compound	symmetry	system	method	remark	result	experiment
cubic Cl6NbTi	Fm-3m, no. 225	at 4 GPa	LAK	-	density of states within about 0.2 eV of the Fermi level 0.637 states/eV per atom	-
Sr2TiZrO6	Fm-3m	-	DFT (PBEsol)	-	energy of formation -3.32 eV per atom	-
orthorhombic AuCoCuFe	Pmm2, no. 25	+1.6% (001) biaxial strain	DFT (PBE)	-	net moment 1.16 μB per atom	-
InGa3Sb2N6	P3m1	on the lattice of InGa3Al2N6	DFT-LDA	-	density of states within about 0.4 eV of the Fermi level 0.123 states/eV per atom	-
fcc Fe	Fm-3m	-	WC	not the ground state	net moment 0.90 μB per atom	Fe (fcc, Fm-3m): saturation moment per atom 2.5 μB (film, metastable fcc, epitaxial, high-spin, lattice constant 3.65 A)
rhombohedral Al2AsSb	R3m, no. 160	-3% uniaxial strain parallel to [0001]	DFT (PBEsol)	-	lattice constant a 4.218 Å; lattice constant c 19.95 Å; density 4.061 g/cm³; mean distance to the nearest neighbour 2.500 Å; shortest distance from As to its first shell of neighbours 2.435 Å; longest distance from As to its first shell of neighbours 2.525 Å	-
hexagonal MoReS4	P-6m2, no. 187	-	r2SCAN+rVV10	-	net moment 0.15 μB per atom	-
MnCl2	-	sheet, on the lattice of CoCl2	rVV10	-	largest spin moment on one atom 4.430 μB	-
Cd6S3SeTe2	P3m1	+0.75% uniaxial strain along [11-20]	DFT (PBEsol)	-	volume 28.4 Å³ per atom	-
orthorhombic GeSi3Sn2	Imm2, no. 44	+2% (001) biaxial strain	DFT-LDA	doubtful	density of states within about 0.2 eV of the Fermi level 0.046 states/eV per atom	-
tetragonal Al2IrRh	P4/mmm, no. 123	-	PET-OMat-S (machine-learned potential)	-	energy of formation -1.02 eV per atom	-
Bi3SbSe6	-	sheet, -1% uniaxial strain in its plane, at right angles to a shortest lattice vector	DFT (PBE)	-	ionization potential 5.54 eV	-
monoclinic CuP2	P21/c, no. 14	uniaxial ε_[010] = +2.4%, ε⊥ = 0	DFT (PBEsol)	doubtful	mean electronic relative permittivity 17.45; long-wavelength refractive index (mean over directions) 4.178	CuP2 (monoclinic, P21/c): electronic permittivity 10.5 (film, 300 K, spectroscopic ellipsometry)
monoclinic AgCuZr4	C2/m, no. 12	+0.75% (010) biaxial strain	DFT (PBEsol)	-	volume 19.8 Å³ per atom	-
orthorhombic Cs2O3Pb	Cmc21, no. 36	-	HSE06@PBE	-	calculated smallest direct gap 2.793 eV	-
trigonal CrMoN4W2	P-3m1, no. 164	-1% uniaxial strain parallel to [0001]	SevenNet-0 (machine-learned potential)	-	energy relative to the unstrained cell 1.823 meV/atom; uniaxial stress, positive in tension -5.754 GPa	-
tetragonal Au2K3O2Rb3	P-4m2, no. 115	-	r2SCAN meta-GGA	doubtful: it includes the strain energy of another functional's geometry	energy of formation -0.80 eV per atom	-
MgZn3O4	Cm	Cm order	DFT-LDA	-	density 5.157 g/cm³; mean distance to the nearest neighbour 1.947 Å	-
H2CoO2	P-3m1	-1% biaxial strain in the (0001) plane	r2SCAN+rVV10	-	spin polarisation near the Fermi level -100 %; largest spin moment on one atom 2.704 μB; energy relative to the unstrained cell 0.739 meV/atom; mean in-plane stress, positive in tension -1.761 GPa	-
SmLaSb2Te2	P4mm	+0.75% biaxial strain in the (100) plane	DFT (PBEsol)	-	density of states within about 0.2 eV of the Fermi level 1.494 states/eV per atom; spin polarisation near the Fermi level 84.24 %; largest spin moment on one atom 5.322 μB; energy relative to the unstrained cell 0.899 meV/atom; mean in-plane stress, positive in tension 0.657 GPa	-
defect chalcopyrite CdGa2Se4	I-4, no. 82	-1.5% (001) biaxial strain	revTPSS	-	calculated smallest direct gap 1.487 eV	unstrained CdGa2Se4 (thiogallate, I-4): smallest direct gap 2.32 eV (300 K, allowed transition, optical)
triclinic As3O14PSi2	P1, no. 1	-	HSE06+D3(BJ)	-	calculated band gap 4.67 eV	-
tetragonal O4SiZr	P4/mmm, no. 123	-	r2SCAN meta-GGA	-	volume 9.5 Å³ per atom	O4SiZr (I41/amd): volume 10.94 Å³/atom (diffraction)
rhombohedral NiPd	R-3m, no. 166	-	DFT (PBE)	-	density of states within about 0.2 eV of the Fermi level 1.496 states/eV per atom; mean Fermi velocity 3.046 10⁵ m/s; spin polarisation near the Fermi level -75.49 %; largest spin moment on one atom 0.822 μB	-